Computed values

tetradymite (Bi2Te2S) in R-3m | r2SCAN+rVV10 | V/N 31.9 Å3/atom [experimental value: volume 32.48 Å³/atom (diffraction)]